compound; symmetry; functional; remark; result; lab value
rhombohedral Zn₂CeRbCl₈; R3̄, No. 148; HSE06; -; sizes of the largest moments within atomic spheres (Ce) 0.98 μB; -
monoclinic CrMn₁₅O₃₂; C2/m, No. 12; HSE06; -; "sizes of the largest moments within atomic spheres (Mn) 2.70 μB; sizes of the largest moments within atomic spheres (Cr) 1.77 μB"; -
EuFe4Cm3O12; Pm; HSE06; -; "sizes of the largest moments within atomic spheres (Cm) 6.41 μB; sizes of the largest moments within atomic spheres (Eu) 5.89 μB; sizes of the largest moments within atomic spheres (Fe) 3.98 μB"; -
hexagonal Ta₄TiS₈; P6₃/mmc, No. 194; HSE06; -; sizes of the largest moments within atomic spheres (Ti) 0.81 μB; -
monoclinic ScCoTlCl₆; C2, No. 5; HSE06; -; sizes of the largest moments within atomic spheres (Co) 2.69 μB; -
monoclinic VO(H₂PO₂)₂·H₂O; C2/c, No. 15; HSE06; -; "sizes of the largest moments within atomic spheres (V) 0.72 μB; sizes of the largest moments within atomic spheres (O) 0.12 μB"; -
orthorhombic NiMgGeO₄; Imma, No. 74; HSE06; -; sizes of the largest moments within atomic spheres (Ni) 1.70 μB; -
tetragonal Cu₂NaRb₂F₇; I4/mmm, No. 139; HSE06; -; sizes of the largest moments within atomic spheres (Cu) 0.83 μB; -
rhombohedral IrY₃Na₃O₈; R3̄m, No. 166; HSE06; -; sizes of the largest moments within atomic spheres (Ir) 0.55 μB; -
triclinic CoTi₃V₂P₆O₂₄; P1, No. 1; HSE06; -; "sizes of the largest moments within atomic spheres (Co) 2.62 μB; sizes of the largest moments within atomic spheres (V) 2.32 μB"; -
tetragonal IrCa₂O₄; I4₁/acd, No. 142; HSE06; -; "sizes of the largest moments within atomic spheres (Ir) 0.50 μB; sizes of the largest moments within atomic spheres (O) 0.10 μB"; -
rhombohedral TaSc₃Li₄S₈; R3̄m, No. 166; HSE06; -; sizes of the largest moments within atomic spheres (Ta) 0.85 μB; -
trigonal MnPbSrBr₆; P3̄1c, No. 163; HSE06; -; sizes of the largest moments within atomic spheres (Mn) 4.57 μB; -
cubic TiMg₇H₁₆; Fm3̄m, No. 225; HSE06; -; sizes of the largest moments within atomic spheres (Ti) 0.87 μB; -
Rb2CeCoO4; I-4; HSE06; -; sizes of the largest moments within atomic spheres (Co) 2.50 μB; -
rhombohedral Ti₄LaSe₈; R3̄m, No. 166; HSE06; -; sizes of the largest moments within atomic spheres (Ti) 0.81 μB; -
triclinic RuPr₆Br₁₀; P1̄, No. 2; HSE06; 4f moments left out; "sizes of the largest moments within atomic spheres (Ru) 0.23 μB; sizes of the largest moments within atomic spheres (Pr) 0.10 μB"; -
triclinic Sn₂CrF₆; P1̄, No. 2; HSE06; -; sizes of the largest moments within atomic spheres (Cr) 3.12 μB; -
Ba2NiTe2F2; P-4m2; HSE06; -; sizes of the largest moments within atomic spheres (Ni) 0.89 μB; -
triclinic PdLiH₂F₈; P1̄, No. 2; HSE06; -; "sizes of the largest moments within atomic spheres (Pd) 0.41 μB; sizes of the largest moments within atomic spheres (F) 0.17 μB"; -
orthorhombic FeRbO₂; -; HSE06; -; sizes of the largest moments within atomic spheres (Fe) 3.73 μB; ordered moment = 3.925 μB (for Fe, neutron powder diffraction)
triclinic AuFe₂RbBr₈; P1̄, No. 2; HSE06; -; "sizes of the largest moments within atomic spheres (Fe) 3.90 μB; sizes of the largest moments within atomic spheres (Br) 0.15 μB"; -
Pb2CuO2Cl2; I4/mmm; HSE06; -; sizes of the largest moments within atomic spheres (Cu) 0.69 μB; -
Ti2NbO6; P-31m; HSE06; -; sizes of the largest moments within atomic spheres (Ti) 0.32 μB; -
orthorhombic FeBa₃F₉; Pnma, No. 62; HSE06; -; "sizes of the largest moments within atomic spheres (Fe) 4.08 μB; sizes of the largest moments within atomic spheres (F) 0.11 μB"; -
rhombohedral CrCo₂RbCl₈; R3̄, No. 148; HSE06; -; "sizes of the largest moments within atomic spheres (Cr) 2.75 μB; sizes of the largest moments within atomic spheres (Co) 2.57 μB"; -
monoclinic VAgCs₂Cl₆; C2/m, No. 12; HSE06; -; sizes of the largest moments within atomic spheres (V) 1.76 μB; -
orthorhombic NiNa₂Br₄; Cmmm, No. 65; HSE06; -; sizes of the largest moments within atomic spheres (Ni) 1.67 μB; -
monoclinic C₁₂H₁₄CuO₇P₂; C2/c, No. 15; HSE06; -; sizes of the largest moments within atomic spheres (Cu) 0.80 μB; -
Sr5AgO6; C2/m; HSE06; -; "sizes of the largest moments within atomic spheres (Ag) 0.35 μB; sizes of the largest moments within atomic spheres (O) 0.18 μB"; -
monoclinic V₂CoSrNa₂O₈; P2₁/c, No. 14; HSE06; -; sizes of the largest moments within atomic spheres (Co) 2.62 μB; -
tetragonal ZrCuF₆; I4/mmm, No. 139; HSE06; -; sizes of the largest moments within atomic spheres (Cu) 0.86 μB; -